r²SCAN run on monoclinic Cs4Hg3Zn3Ge2Se12 (space group #5) finished: G-modulus = 11 GPa, Young's modulus E = 29 GPa
HSE06+D3 run on orthorhombic AgNO3 (space group #19) finished: atomic volume = 13 Å^3/atom; vs experiment: AgNO3 (Pbca): volume = 12.97 Å³/atom (diffraction)
r²SCAN run on alpha-Ti3SiC2 finished: minimum over directions of the r2SCAN phonon-limited resistivity ρ at 300 K = 17.20 μΩ·cm, ratio of the largest to the smallest principal resistivity calculated with r2SCAN = 1.34, r2SCAN electron-phonon resistivity at 77 K in the Ziman approximation = 1.69 μΩ·cm, temperature coefficient of resistivity (TCR) due to electron-phonon scattering at 300 K, calculated with r2SCAN = 0.440 % per K, electron transport lifetime τtr at 300 K (Drude model, r2SCAN) = 14.2 fs, r2SCAN plasma frequency = 4.28 eV
r²SCAN0 run on trigonal CsYHf2O6 (space group #162) finished: theoretical Eg = 6.9 eV
DD-RSH-CAM with spin-orbit coupling run on AgBS2 (space group I-42d) finished: theoretical Eg = 3.3 eV
r²SCAN run on L10 FeNi (space group P4/mmm), (201) surface finished: E_surf = 2.5 J m-2
r²SCAN run on Ni4SiB (space group P-6) finished: G-modulus = 70 GPa, Young's modulus E = 192 GPa
r²SCAN run on tetragonal ScNbO4 (space group #88), (130)-oriented surface finished: E_surf = 1.2 J m-2
HSE06 run on trigonal YCdSbTe (space group #156) finished: net spin moment = 0.0 Bohr magnetons per atom
Boltzmann equation in PET-MAD, on a structure that the potential relaxed and DFT didn't run on KZnGa3P4 (space group R3m), temperature: 300 finished: relative coherence contribution to the lattice thermal conductivity at 300 K (BTE, machine-learned potential) = 2.05 %, 4ph share of the total scattering rate of heat-carrying phonons at 300 K (phonon BTE with an ML potential) = 16.2 %, cutoff MFP giving half of the total lattice thermal conductivity at 300 K by the BTE with a machine-learned force field = 33.6 nm, lattice thermal conductivity along the a axis at 300 K from the Boltzmann transport equation with a machine learning interatomic potential = 11.04 W/(m K), lattice thermal conductivity κb at 300 K from BTE calculations with an ML potential = 11.04 W/(m K), c-axis κ_lat at 300 K from Boltzmann transport with a machine-learned force field = 1.74 W/(m K)
HSE06 run on rhombohedral MnAl4P4Se (space group #160) finished: E_f = -0.8 eV atom⁻¹
r²SCAN run on orthorhombic Pt3Al4Si4 (space group #72), (130)-oriented surface finished: E_surf = 1.1 J m-2